Calculated properties

When a (111)-oriented surface of CF-type CaAl2O4 is calculated with r2SCAN+rVV10, the surface energy σ is 1.99 J m⁻².
When Ca2 Hf1 O4 (space group Pbam) is calculated with a hybrid's calculation of manganese's light (HSE06 ΔSCF on r2SCAN+U's structure, scaled to measurement), the luminescence energy of divalent manganese is 1.589 eV.
When O4 Pa1 Pr1 (space group I41/amd) is calculated with HSE06 (remark: without spin-orbit coupling), the smallest HSE06 direct gap between the first and second conduction bands near the band edge (up to 5 eV) is 0.19 eV.
When Er1 Pt1 Sn1 (space group P-62m) is calculated with r2SCAN, the heat of formation is -1.19 eV per atom.
We ran r2SCAN on Ba1 Na1 O6 W1 Y1 (space group F-43m) and found that its density ρ is 6.14 g/cm³, its energy relative to competing phases is 43 meV atom⁻¹ and its E_coh is 6.15 eV per atom.
When Zr3TaSi2 (space group Fmm2) is calculated with r2SCAN, the heat of formation is -0.76 eV per atom.
When a (001)-oriented surface of B1 Ca1 Ru1 (space group P4/nmm) is calculated with RPA, on RPBE's structures, the adsorption energy of CO in the random phase approximation is -1.12 eV.
When a (10-10)-oriented surface of kagome CoSn is calculated with r2SCAN, the surface energy σ is 1.17 J m⁻².
When Pd3 Se2 (space group R32) is calculated with r2SCAN, the heat of formation is -0.31 eV per atom.
When Co(ClO4)2 (space group R-3) is calculated with r2SCAN, the barrier height for layer gliding is 1.57 meV/Å² and the interlayer sliding barrier (at the harder gap if there are two) is 1.57 meV/Å².
When Co17 Zr2 (space group R-3m) is calculated with r2SCAN, the maximum magnetic moment on an individual atom is 1.92 Bohr magnetons, the μ0M is 1.40 T, the unsigned degree of spin polarisation at EF is 52 % and the ferromagnetic stabilization energy relative to the lowest competing magnetic order is 182 meV per magnetic atom.
We ran r2SCAN+rVV10 on Bi2 Zr1 (space group Pnnm) and found that its magnetic moment per atom is 0.00 μB/atom.
When Cu3 Ir1 La2 (space group R-3m) is calculated with r2SCAN, the heat of formation is -0.28 eV per atom.
We ran r2SCAN+U on Bi16 Ni7 O48 V1 (space group C2/m) and found that its mean atomic volume is 12.7 Å3/atom.
When a (010)-oriented surface of Hf1 Si1 Ta1 (space group Fmmm) is calculated with r2SCAN, the surface energy σ is 2.92 J m⁻².
We ran RPBE on the (113) surface of Sc2NiGa8 (space group P4/mmm) (remark: on (113), next to Ga and Sc) and found that its dissociative chemisorption energy of N2 with fragments on neighbouring sites at the RPBE level is 0.14 eV.